Q: What does PET-OMAD-S (machine-learned potential) give for In3Ga2Sb3As2 (space group Imm2)?
A: The compression modulus is 48 GPa.

Task: estimate the RPBE result for Ba2ZrTiO6 (space group No. 123) (remark: doubtful).
Answer: orientationally averaged effective hole mass (harmonic average) 1.305 m₀

Q: What does DFT (r2SCAN) give for Al2AsSb (space group R3m)?
A: The orientationally averaged effective hole mass (harmonic average) is 0.222 m₀.

Q: What does HSE06@PBE give for Mo2SeTe3 (space group No. 156) (+1% uniaxial strain parallel to [11-20])?
A: The computed band-gap energy is 0.85 eV.

Q: What does r2SCAN+rVV10 give for Mo3SnTe8 (space group No. 187)?
A: The computed band-gap energy is 0.00 eV.

Q: What does DFT (PBE) give for GeSiN2O (space group P21) (+1% uniaxial strain along [010])?
A: The E_strain is 0.946 meV per atom and the uniaxial tensile stress (negative in compression) is 2.584 GPa.

Q: What does DFT (PBE) give for Ti2HfCN2 (space group P3m1) (-1% biaxial strain in the (0001) plane)?
A: The unit-cell parameter a is 3.084 angstrom, the c is 7.622 angstrom, the D_calc is 8.311 g/cm3, the average nearest-neighbor distance ⟨d_NN⟩ is 2.163 angstrom, the shortest C nearest-neighbour distance is 2.157 angstrom and the maximum distance from C to its first-shell neighbors is 2.236 angstrom.

Task: estimate the SCAN result for Zn2SeTe (space group No. 6) (-2.25% biaxial strain parallel to (001)).
Answer: orientationally averaged effective hole mass (harmonic average) 0.243 m₀

Experiment gives unstrained BaCu2SnSe4 (Ama2) a volume of 26.37 Å³/atom (298 K, diffraction).
Task: estimate the DFT (PBE) result for BaCu2SnSe4 (space group No. 40) (-1% biaxial strain parallel to (001)).
Answer: volume per atom 27.2 Å^3/atom

Q: What does DFT (PBEsol) give for Zr2FeBiTe2 (space group No. 115) ((001)-plane biaxial strain: +3%, cell clamped out of plane) (remark: doubtful)?
A: The E_strain is 23.99 meV per atom.

Q: What does PET-OMAD-S (machine-learned potential) give for SnSiGe2 (space group No. 156) (+1% biaxial strain parallel to (0001)) (remark: without LO-TO splitting)?
A: The ω_max(Γ) is 341 1/cm.

When FeRh (Pm-3m) is measured, the volume is 13.41 Å³/atom (diffraction).
Task: estimate the SCAN result for B2 FeRh (space group Pm-3m).
Answer: volume per atom 13.4 Å^3/atom

Task: estimate the AM05 result for GaVC2 (space group No. 160) (using the AlVC2 cell parameters).
Answer: orientationally averaged effective hole mass (harmonic average) 0.812 m₀

Task: estimate the optB88-vdW result for a sheet of InAl2GaSe6 (+3.6% biaxial strain in its plane).
Answer: orientationally averaged effective hole mass (harmonic average) 0.632 m₀

Task: estimate the DFT (r2SCAN) result for Ba3HfSn2O9 (space group No. 123) ((001)-plane biaxial strain: -3%, cell clamped out of plane).
Answer: E_strain 36.90 meV per atom and direction-averaged in-plane stress σ_ip (positive for tension) -14.53 GPa

Task: estimate the DFT (PBE) result for La2YLuO6 (space group No. 6) (remark: doubtful).
Answer: electron effective mass m* 1.70 m₀